DFT results

| compound | symmetry | case | experiment | theory | remark | result |
|---|---|---|---|---|---|---|
| Gd₂Pd₆In | P3̄m1 | +1.5% [0001] uniaxial strain | - | DFT-r2SCAN | - | spin polarisation of the electronic states near the Fermi level 4.21 %; maximum local spin moment 7.091 Bohr magnetons; strain-induced change in total energy 0.999 meV per atom; applied uniaxial stress (σ > 0 for tension) 1.072 GPa |
| C₆H₄BCl₃N₂Se | C2/m | - | volume = 14.43 Å³/atom (296 K, diffraction) | HSE06+D3(BJ) | - | volume 14.2 Å3/atom |
| LaAlSe₂ | Cm | at p = 6 GPa | - | r2SCAN0 | doubtful | calculated Eg 1.51 eV |
| Pt₃In | I4/mmm | +2.4% [110] uniaxial strain | - | WC | - | density of states within about 0.2 eV of the Fermi energy 0.895 states/eV per atom; Fermi-surface average of vF 3.230 10⁵ m/s |
| Fe₃Pt₂Pd₃ | P4̄m2 | - | - | DFT-r2SCAN | - | net magnetization 1.41 μB per atom |
| BaCaCuZn₄Ge₃ | P4̄m2 | +3% (001) biaxial strain | - | DFT-PBEsol | - | volume 19.8 Å3/atom |
| NaScTe₂ | R3̄m | - | - | DFT-HSE06 | - | me* 0.55 mₑ |
| La₄CuO₇ | C2/m | -0.8% [100] uniaxial strain | - | DFT-r2SCAN | - | maximum first-shell bond length around oxygen 2.520 Å; mean transverse strain ε_trans 0.326 % |